Computed values

* anatase TiO2 in I41/amd, No. 141, pressurized to 8 GPa: GGA-PBE (remark: without LO-TO splitting) top zone-centre optical mode 632 1/cm; vs lab value: TiO2 (anatase, I41/amd) at ambient pressure: highest zone-centre phonon = 639 cm⁻¹ (powder, Raman)
* NaLaHf2O6 in Amm2: r²SCAN a-axis lattice constant 8.223 angstrom, cell length b 5.727 angstrom, lattice parameter c 5.765 angstrom, ρ_calc 7.522 g/cm3, avg. NN distance rNN 2.139 angstrom
* LiCO2 in P21/c, No. 14: GLLB-SC reciprocal of the direction-averaged inverse hole effective mass 1.989 m_e
* Ga3PAs2 in Imm2, No. 44: GGA-PBEsol electron effective mass m* 0.05 m_e